Simulation summary

1. KGeNbO5 (space group Pna21): at 0 K, r2SCAN largest clamped electro-optic coefficient 24.92 pm/V, constant-strain EO figure of merit n³r in the most favorable direction 174.0 pm/V, maximum clamped EO figure of merit n³r/εr (εr in the field direction) 7.24 pm/V
2. Cs2BrCl5 (space group P21/m), (20-1) surface: r2SCAN+rVV10 (remark: perhaps lowered by a distortion) specific surface energy 0.23 J m-2
3. FeZr2(PO4)3 (space group R-3c): r2SCAN+U V/N 13.8 Å3/atom
4. SrAcGaTiO6 (space group P4/nmm): PBE0 magnetic moment per atom 0.00 μB/atom
5. PtGeTe (space group Pca21): r2SCAN+rVV10 magnetic moment per atom 0.00 μB/atom
6. Cu2CdGeO4 (space group P2/m): HSE06+D3 E_f -1.04 eV per atom
7. TlGaO2 (space group Ima2): r2SCAN+rVV10 magnetic moment per atom 0.00 μB/atom
8. Ac2Si2O7 (space group P21/c), temperature: 300, mass of: Si, mass: 72.6: Boltzmann equation in r2SCAN, with Si's mass set to 72.6 average phonon linewidth-to-frequency ratio at 300 K from the r2SCAN Boltzmann transport equation with the mass of one element modified 1.73 %, relative coherence contribution to the lattice thermal conductivity at 300 K (BTE, r2SCAN, one element's mass changed) 9.17 %, Γ_4ph/Γ_total of heat-carrying phonons at 300 K (r2SCAN, BTE, mass of one element changed) 4.9 %, phonon mean free path at 50% cumulative lattice thermal conductivity at 300 K (BTE, r2SCAN, one element's mass changed) 38.4 nm
9. zincblende MgSe: r2SCAN V/N 26.3 Å3/atom
10. Bi9Te (space group Pmma): r2SCAN+rVV10 E_f 0.00 eV per atom
11. Sr7CaIr2O12 (space group R32): r2SCAN with the gap of HSE06, with independent particles extinction coefficient k of the film at 365 nm 0.15, thin-film refractive index (n) at λ = 365 nm 2.26
12. GaNbO4 (space group C2/m): r2SCAN with the gap of HSE06, with independent particles extinction coefficient k of the film at 193 nm 0.87, thin-film refractive index (n) at λ = 193 nm 2.86
13. Ta2W3Si10 (space group I4/mmm): r2SCAN calculated density 9.57 g/cm^3, energy relative to competing phases 31 meV/atom, cohesion energy 6.11 eV per atom, total density of states (TDOS) at EF 0.17 per eV per atom
14. AgCu2Sc3Se6 (space group P31m), temperature: 900, bands: hse06, carriers: holes, doping: 19: strained cells' levels (r2SCAN, without spin-orbit coupling) valence-band deformation potential 1.5 eV
15. MoO3-II (space group P21/m), temperature: 300: Boltzmann equation in r2SCAN+D4 average lattice thermal conductivity at 300 K from the Boltzmann transport equation with r2SCAN 8.12 W/m-K, lattice thermal conductivity along the least conductive direction at 300 K (dispersion-corrected r2SCAN) 2.48 W/m-K, anisotropy factor κ_lat(max)/κ_lat(min) at T = 300 K from the BTE with the r2SCAN meta-GGA 5.02, average frequency-normalised phonon broadening at 300 K from r2SCAN including dispersion interactions 2.1 %, off-diagonal fraction κOD/κL at 300 K (BTE, r2SCAN) 3.05 %
16. MnIrSi3 (space group Pbcn): PBEsol calculated density 8.47 g/cm^3, energy relative to competing phases 9 meV/atom
17. AgGaSnSiP4 (space group P-42c): r2SCAN E_f -0.21 eV per atom
18. Cu2Si (space group P63/mmc): G₀W₀@r2SCAN G0W0 electron lifetime at 2 eV 10.0 fs, single-shot GW inelastic MFP of excited electrons at 2 eV 9.7 nm, single-shot GW inelastic MFP of excited electrons at 5 eV 3.0 nm, hot-hole lifetime at 2 eV (G0W0) 15.8 fs, hole λ_inel (2 eV, G₀W₀) 10.3 nm
19. TlPbTa3TeO10F2 (space group P212121), temperature: 300: PBEsol maximum directional κ_lat at T = 300 K from the phonon BTE with PBEsol force constants 0.77 W/m-K, average lattice thermal conductivity of the isotopically pure crystal at 300 K (BTE, PBEsol) 0.70 W/m-K, τ_4ph⁻¹/τ_tot⁻¹ of heat-carrying modes (300 K, BTE, PBEsol) 14.1 %, Λ50 (PBEsol phonon BTE, 300 K) 0.6 nm, lattice thermal conductivity along the a axis at 300 K from the Boltzmann transport equation with the PBEsol functional 0.61 W/m-K, PBEsol phonon thermal conductivity in the b direction at 300 K from Boltzmann transport theory 0.71 W/m-K
20. Cs4ZnSnSb2Te2 (space group Pccm), temperature: 300: Boltzmann equation in r2SCAN r²SCAN-calculated mean κph at 300 K 0.54 W/m-K, lattice contribution to the thermal conductivity along the least conducting axis at 300 K, calculated by solving the BTE with the r²SCAN functional 0.32 W/m-K, anisotropy factor κ_lat(max)/κ_lat(min) at T = 300 K from the BTE with the r2SCAN meta-GGA 2.83, r2SCAN BTE mode-averaged phonon linewidth normalized by frequency at 300 K 3.84 %, off-diagonal fraction κOD/κL at 300 K (BTE, r2SCAN) 13.65 %
21. Mg3GeTe (space group P3m1): HSE06 with spin-orbit coupling where it matters, over all directions electron effective mass m* 0.28 m_e
22. Te8S (space group C2): r2SCAN bulk elastic modulus 15 GPa
23. ZnAl (space group I41md): r2SCAN spectral width of the hyperbolic region 0.00 eV, metric chroma (C*) 6, CIELAB lightness 91, a* (+ red, − green) -3, b* value -4, lowest plasma energy ħω_p over all polarisations 7.96 eV
24. Zr7B10S2 (space group P-3m1): r2SCAN calculated density 6.03 g/cm^3, energy relative to competing phases 27 meV/atom, cohesion energy 6.87 eV per atom, total density of states (TDOS) at EF 0.12 per eV per atom
25. BeNiAs2O7 (space group P1): r2SCAN+U V/N 9.6 Å3/atom
26. CaDy3Ni6P6O2 (space group P4mm): r2SCAN bulk elastic modulus 123 GPa
27. AlB2-type MgB2(0001) surface (space group P6/mmm): r2SCAN specific surface energy 2.09 J m-2
28. LiCaCuSiS4 (space group I-4): r2SCAN V/N 19.3 Å3/atom
29. ThSiO4 (space group I41/a): r2SCAN V/N 12.1 Å3/atom; vs measured: ThSiO4 (I41/amd): volume 13.43 Å³/atom (diffraction)
30. NiRuAl2 (space group Fm-3m): r2SCAN magnetic moment per atom 0.00 μB/atom
31. Cs2HgGeTe4 (space group Fddd): r2SCAN+rVV10 shear modulus 6 GPa, E 15 GPa
32. Ca2Mg2Cu6Zn9(10-11) surface (space group R-3m): r2SCAN specific surface energy 1.14 J m-2